DFT results

With GGA-PBE, we obtain for CoNiSi4 (P4/mmm) (-0.75% axial strain in the [100] direction) a D(E) averaged from about 0.2 eV below to about 0.2 eV above E_F of 0.199 states/eV per atom, a strain energy of 0.506 meV per atom and a σ (uniaxial, tension positive) of -1.456 GPa.

With SevenNet-0 (machine-learned potential), we obtain for ScGd (Pm-3m) (remark: not the ground state; without LO-TO splitting) a highest phonon wavenumber at q = 0 (without LO–TO splitting) of 128 1/cm.

Calculations on SnSiO4 (Pc) ((001) biaxial strain, ε = +1%) with LDA yield a strain energy of 0.325 meV per atom and a mean in-plane stress (negative in compression) of 0.623 GPa.

Measurements on unstrained SiC (3C, F-43m) find a smallest direct gap of 6.0 eV (298 K). Calculations on 3C-SiC (F-43m) (-2% biaxial strain in the (111) plane) with HSE yield a theoretical smallest direct gap of 5.704 eV.

In the lab, unstrained Re3B (Cmcm) shows a volume of 12.21 Å³/atom (diffraction). Calculations on Re3B (Cmcm) (-1% axial strain in the [100] direction) with GGA-PBEsol yield a volume per atom of 12.2 A^3/atom.

Calculations on Ag2HfMoF12 (Cmmm) (-2% axial strain in the [010] direction) with rev-vdW-DF2 yield a strain energy of 0.479 meV per atom and a σ (uniaxial, tension positive) of -0.407 GPa.

With GGA-PBEsol, we obtain for Mo3CrN4 (P-3m1) (-1.6% uniaxial strain along [1-100]) a D(E) averaged from about 0.2 eV below to about 0.2 eV above E_F of 0.565 states/eV per atom, a strain energy of 3.881 meV per atom and a σ (uniaxial, tension positive) of -8.537 GPa.

Calculations on KTlCl2 (P-3m1) with PET-MAD-S 1.6 (machine-learned potential) yield a shear modulus (VRH average) of 9.69 GPa, a Hill Young's modulus E_H of 24.93 GPa, an elastic modulus C11 of 28.26 GPa, an elastic modulus C12 of 13.38 GPa, an elastic modulus C13 of 14.14 GPa and an elastic modulus C33 of 36.41 GPa.